Calculated properties

| Compound | Space group | Theory | Linear thermal expansion coefficient α$_{c}$ at room temperature calculated with a machine learning interatomic potential [×10⁻⁶ K⁻¹] | experiment |
|---|---|---|---|---|
| Ba4Hf3O10 | I4/mmm | a learned potential, quasi-harmonic to first order, on a structure that the potential relaxed and DFT didn't | 8.5 | - |
| rhombohedral CeN$_{2}$Sr | R-3m | a learned potential, quasi-harmonic to first order, on a structure that the potential relaxed and DFT didn't | 10.9 | - |
| TiSn2O6 | P42/mnm | a learned potential, quasi-harmonic to first order, on a structure that the potential relaxed and DFT didn't | 4.6 | - |
| orthorhombic magnesium silicon nitride | - | a learned potential, quasi-harmonic to first order, on a structure that the potential relaxed and DFT didn't | 3.0 | linear thermal expansion coefficient 4 10⁻⁶/K (along c, 300 K, neutron powder diffraction) |
| cubic BHf$_{4}$N$_{3}$ | Pm-3m | a learned potential, quasi-harmonic to first order, on a structure that the potential relaxed and DFT didn't | 6.2 | - |
| tetragonal B$_{2}$Fe$_{3}$ | P4/mbm | a learned potential, quasi-harmonic to first order, on a structure that the potential relaxed and DFT didn't | 6.2 | - |
| rhombohedral C$_{4}$Nb$_{3}$Zr | R-3m | a learned potential, quasi-harmonic to first order, on a structure that the potential relaxed and DFT didn't | 5.5 | - |
| rock-salt lanthanum antimonide | - | a learned potential, quasi-harmonic to first order, on a structure that the potential relaxed and DFT didn't | 9.8 | - |